Simulation summary

Within HSE06@PBE, As4P3Br3 [Cm] is found to have a calculated E_gap of 0.90 eV.

In the lab, In0.5Al0.5N (alloy, wurtzite, P63mc) shows an optical gap of 2.56 eV (film, sputtered on sapphire, degenerate n-type 10^20-10^21 cm-3, Burstein-Moss shifted). Within PBE0@PBE, a (110) slab of ordered In0.5Al0.5N [I-42d] (d_slab = 6.7 Å) is found to have a calculated E_gap of 2.62 eV.

Experimentally, bulk SnO2 (tetragonal) has a band gap of 3.6 eV (bulk value). A (0001) slab of SnO2 (tin(IV) oxide) [P3_221] (d_slab = 10.6 Å) was studied in HSE06@PBE, where its calculated E_gap equals 3.30 eV.

As measured, bulk SiO2 (quartz, P3121) has a band gap of 9.0 eV (approximate). Within HSE06@PBE, a (0001) slab of alpha-quartz silicon(IV) oxide (d_slab = 11.0 Å) is found to have a calculated E_gap of 5.45 eV.

Within PBEsol, the (001) surface of TaMo2 [Cmcm] (9.0 Å film) is found to have a calculated E_gap of 0.00 eV.

A (11-20) slab of AlBN2 [P3m1] (d_slab = 8.6 Å) was studied in PBEsol+D3(BJ), where its calculated E_gap equals 2.80 eV.

A (100) slab of GaAl2SbAs2 [I-4m2] (d_slab = 4.2 Å) was studied in HSE06@PBE, where its calculated E_gap equals 1.88 eV.

Within HSEsol, a (110) slab of ordered Sc0.5Al0.5N [P4/mmm] (d_slab = 6.4 Å) is found to have a calculated E_gap of 2.35 eV.

As measured, AlGaO3 (alloy, R-3c) has a band gap of 6.45 eV (film, XPS energy-loss onset). beta-AlGaO3 was studied in r²SCAN, where its calculated E_gap equals 3.63 eV.

Within rVV10, NbW3Se8 [Pmm2] is found to have a calculated E_gap of 0.00 eV.

Zn6SeS2Te3 [P31m] was studied in PBEsol, where its calculated E_gap equals 0.32 eV.

An atomically thin sheet of ordered In0.5Ga0.5Se [P6_3mc] (3-layer slab) was studied in LDA+SOC, where its calculated E_gap equals 0.58 eV.

Within SCAN, Zr2MoWTe16 [I422] is found to have a calculated E_gap of 0.00 eV.

Within HSE06@PBE, 3R-moly disulfide [R3m] is found to have a calculated E_gap of 1.24 eV.

Within PBE, Mg2AsI [R3m] is found to have a calculated E_gap of 0.74 eV.

An atomically thin sheet of ordered Hf0.5Zr0.5Se2 [C2/m] (1 monolayer) was studied in HSE06@PBE, where its calculated E_gap equals 1.19 eV.